r²SCAN run on Ag4AuNi in P4/mmm finished: density of states within about 0.2 eV of the Fermi level = 0.426 states/eV per atom
r²SCAN run on CuHfNi in I4mm finished: resistivity at 300 K = 17.1 μΩ cm
WC run on CSTi2 in R3m, in the Hf2CS lattice (remark: doubtful: the average over energy may be far from the value at the Fermi level itself, and can even change the other way) finished: density of states within about 0.2 eV of the Fermi level = 0.263 states/eV per atom
r²SCAN run on C2CuLa in Cmcm finished: density of states within about 0.2 eV of the Fermi level = 0.203 states/eV per atom
LDA run on F5Rb2Sb in Cmcm finished: electron effective mass = 1.04 m_e
r²SCAN run on Cs2AgScCl6 in Fm-3m finished: theoretical band gap = 3.63 eV
r²SCAN run on AlB2GaP4 in Amm2, biaxial ε∥ = -2%, (001) plane (remark: without LO-TO splitting) finished: highest zone-center phonon = 695 cm-1
GGA-PBEsol run on Cs2Rb2Li2BiSb in Pm finished: transverse speed of sound in a polycrystal = 1.241 km/s, elastic Debye temperature = 119.8 K
PET-OMat-S (machine-learned potential) run on Cd2HgZnTe4 in Pm finished: transverse speed of sound in a polycrystal = 1.544 km/s, elastic Debye temperature = 157.8 K
HSE06 run on Cl6LiRu in R-3 (remark: not the ground state) finished: formation energy = -0.82 eV/atom
r²SCAN run on Cd4PbSeTe4 in Imm2 finished: mean electronic relative permittivity = 7.399, long-wavelength refractive index (mean over directions) = 2.720
optB88-vdW run on Se2Zr in R-3m, biaxial ε∥ = +0.75%, (0001) plane finished: energy relative to the unstrained cell = 1.083 meV/atom, mean in-plane stress, positive in tension = 0.903 GPa
r2SCAN+rVV10 run on NbS in P-6m2, biaxial ε∥ = -2%, (10-10) plane finished: theoretical band gap = 0.00 eV
HSE06 run on Ba5In in P4/mmm finished: density of states within about 0.4 eV of the Fermi level = 1.226 states/eV per atom, highest zone-centre vibration of the computed cell = 91.20 cm⁻¹
LDA run on In2La5N2Sc in I4/mmm finished: formation energy = -1.03 eV/atom
r²SCAN run on Bi2LaPSbY3 in Pm finished: density of states within about 0.4 eV of the Fermi level = 0.150 states/eV per atom, highest zone-centre vibration of the computed cell = 221.2 cm⁻¹, energy of mixing from La4PSbBi2 and Y4PSbBi2 in the P2/m structure = 5.827 meV/atom
r²SCAN run on Cs2F6GaK in Fm-3m, in the Rb2KGaF6 lattice finished: theoretical smallest direct gap = 7.727 eV
GGA-PBEsol run on AsB4N2P in R3m finished: lowest optical phonon at the zone centre (negative if imaginary) = 151.7 cm⁻¹
HSE06+D3(BJ) run on ordered PtSe1.5Te0.5 in P3m1 finished: volume = 19.9 Å³/atom
PBEsol+D3(BJ) run on B19 AuCd in Pmma finished: formation energy = -0.19 eV/atom [experimental value: AuCd (Pm-3m): formation enthalpy -37.8 kJ/mol]
AM05 run on Cd3MnSe4 in P-42m finished: largest spin moment on one atom = 4.173 μB
GGA-PBEsol run on RaPbSeO6 in P312 finished: electron effective mass = 0.38 m_e
GGA-PBEsol run on AuCaInPt in R3m finished: bulk modulus = 57 GPa
GGA-PBEsol run on Cd6S5Se in P-62m finished: formation energy = -0.50 eV/atom